Computed values

Ca2Cu4Ga3Si [P-4m2], Au substituting for Cu (site 1 of 3), 25% Au | HSE12s (remark: doubtful) | mean density of states in a window of roughly ±0.4 eV centred on E<sub>F</sub> 0.339 states/eV per atom
fluorite PuO<sub>2</sub> | PBEsol+U (remark: doubtful) | mean density of states in a window of roughly ±0.4 eV centred on E<sub>F</sub> 0.758 states/eV per atom | spin polarization ratio near the Fermi energy 100 %
Y<sub>6</sub>VO<sub>12</sub> [R-3] | DFT (PBEsol) | lattice constant a 9.603 Å | length of lattice vector c 9.208 Å
CaLa2Pd [Pnma] | PET-OMAD-S (machine-learned potential) | V/N 29.8 Å3/atom
MgHfZn<sub>2</sub> [Fm-3m] | HSE06 hybrid DFT | mean density of states in a window of roughly ±0.4 eV centred on E<sub>F</sub> 0.267 states/eV per atom
CoAu2AgIn [P3m1], (11-20) surface, 8.7 Å film | r2SCAN meta-GGA | mean density of states in a window of roughly ±0.2 eV centred on E<sub>F</sub> 0.376 states/eV per atom | spin polarization ratio near the Fermi energy -7.69 % | maximum local spin moment 1.994 Bohr magnetons
ordered In<sub>0.5</sub>Al<sub>0.5</sub>P<sub>0.125</sub>As<sub>0.875</sub> [R3m], neutral As vacancy (site 5 of 7), 48-atom cell, μ<sub>i</sub> = μ<sub>i</sub>(pure element) | r2SCAN meta-GGA (remark: doubtful) | E<sub>form</sub> 2.83 eV
KICl<sub>2</sub>(001) surface [C2/c], film thickness 4.3 Å | DFT (PBEsol) | ionization energy 6.31 eV
Co2NiAl [R3m], (11-20) surface, 5.1 Å film | r2SCAN meta-GGA | magnetization M 0.98 μB/atom
MnFe<sub>2</sub>Ni(11-20) surface [P-6m2], film thickness 3.7 Å | DFT (PBEsol) | E<sub>surf</sub> 3.03 J m-2
MgBe2N2 [P-3m1], (10-11) surface, 9.1 Å film | r²SCAN+D3(BJ)-ATM | E<sub>surf</sub> 1.46 J m-2
Ba<sub>2</sub>Ag(110) surface [I4/mmm], film thickness 11.5 Å | HSE06 hybrid DFT | mean density of states in a window of roughly ±0.2 eV centred on E<sub>F</sub> 0.993 states/eV per atom
V<sub>2</sub>CSn MAX phase(11-20) surface, film thickness 6.2 Å | rev-vdW-DF2 (remark: doubtful: it includes the strain energy of another functional's geometry) | E<sub>surf</sub> 2.15 J m-2
ZrTiVSe<sub>6</sub> [Cm] | r²SCAN+D3(BJ)-ATM | ΔH<sub>f</sub> -1.20 eV/atom
Ta3Mo5 [I4mm], (100) surface, 9.0 Å film | r²SCAN+SOC (remark: doubtful: it includes the strain energy of another functional's geometry) | E<sub>surf</sub> 2.96 J m-2
W6Ag [R-3] | r²SCAN+rVV10 | V/N 15.9 Å3/atom
Al<sub>6</sub>PAs<sub>3</sub>Sb<sub>2</sub> [P3m1], neutral Sb vacancy (site 1 of 2), 48-atom host supercell | r²SCAN+D4 (remark: doubtful) | net μ<sub>spin</sub> per cell 1 Bohr magnetons
K<sub>2</sub>TeBr<sub>4</sub> [I4/mmm] | PET-MAD-S 1.6 (machine-learned potential) | G<sub>VRH</sub> 6.21 GPa | Hill Young's modulus E<sub>H</sub> 15.88 GPa | c<sub>11</sub> 28.57 GPa | c<sub>12</sub> 7.37 GPa | c<sub>13</sub> 4.47 GPa | c<sub>33</sub> 20.09 GPa
Sr2AuN [R3m], (11-20) surface, 5.7 Å film | DFT (PBEsol) | electron affinity (EA) 2.62 eV
Zr<sub>2</sub>Rh<sub>2</sub>Au(100) surface [P4/mbm], film thickness 3.7 Å | HISS | vacuum work function 3.91 eV
ordered Hf<sub>0.5</sub>Ti<sub>0.5</sub>Te<sub>2</sub> [P2/m], nanosheet, 3L | r²SCAN+D3(BJ) | mean NN distance 2.802 Å | z<sub>max</sub> − z<sub>min</sub> of the atomic positions 16.90 Å | mean layer spacing 6.698 Å
InAsO<sub>4</sub>(100) surface [I4<sub>1</sub>/amd], film thickness 10.3 Å | r2SCAN meta-GGA | electron affinity (EA) 5.72 eV
Ni<sub>2</sub>Au<sub>3</sub>CuSn<sub>6</sub> [P-3m1], neutral Cu antisite on the Au site (next to 1 Cu, 1 Ni and 6 Sn), 36-atom host supercell | AM05 | mean density of states in a window of roughly ±0.4 eV centred on E<sub>F</sub> 0.405 states/eV per atom
Ta<sub>3</sub>Mn [Pm-3n], W incorporated on the Ta sublattice, 1/24 substitution | r²SCAN+rVV10 | mean density of states in a window of roughly ±0.4 eV centred on E<sub>F</sub> 0.951 states/eV per atom
AgSnSiGeTe4 [P2/m] | SevenNet-l3i5 (machine-learned potential) | V/N 27.3 Å3/atom
NaC<sub>2</sub>O<sub>2</sub> [P2<sub>1</sub>/c], K incorporated on the Na sublattice, 1/8 substitution | vdW-DF-cx (remark: doubtful: it includes the strain energy of another functional's geometry) | substitutional energy -0.12 eV
Al<sub>5</sub>BN<sub>3</sub>As<sub>3</sub> [P3m1], Te incorporated on the As sublattice (site 3 of 3), 1/12 substitution | r2SCAN meta-GGA | mean density of states in a window of roughly ±0.4 eV centred on E<sub>F</sub> 0.107 states/eV per atom
SiN2 [Pa-3], Ru substituting for Si, 12.5% Ru | r2SCAN meta-GGA (remark: doubtful) | maximum local spin moment 1.209 Bohr magnetons
CuAu-ordered CuInS<sub>2</sub> [P-4m2], Ti incorporated on the In sublattice, 1/8 substitution | HSE06 hybrid DFT (remark: doubtful) | calculated largest eigenvalue gap in the neighborhood of the Fermi level 1.352 eV [expt.: undoped CuInS2 (chalcopyrite, I-42d): band gap = 1.55 eV (single crystal, optical absorption)]
HfFePtAl [F-43m], Zn substituting for Al, 1 in 8 | r²SCAN+rVV10 | mean density of states in a window of roughly ±0.4 eV centred on E<sub>F</sub> 0.562 states/eV per atom | spin polarization ratio near the Fermi energy 6.29 % | net μ<sub>spin</sub> per cell 7.409 Bohr magnetons | maximum local spin moment 1.340 Bohr magnetons
Ga<sub>2</sub>AlN<sub>2</sub>P [C2] | DFT (PBEsol) (remark: doubtful: it relaxed to a cell whose proportions differ from the given one's by over 8%) | mean density of states in a window of roughly ±0.4 eV centred on E<sub>F</sub> 0.074 states/eV per atom
ZrTa<sub>5</sub>Mo<sub>6</sub> [C2/m] | HSEsol | mean density of states in a window of roughly ±0.4 eV centred on E<sub>F</sub> 0.798 states/eV per atom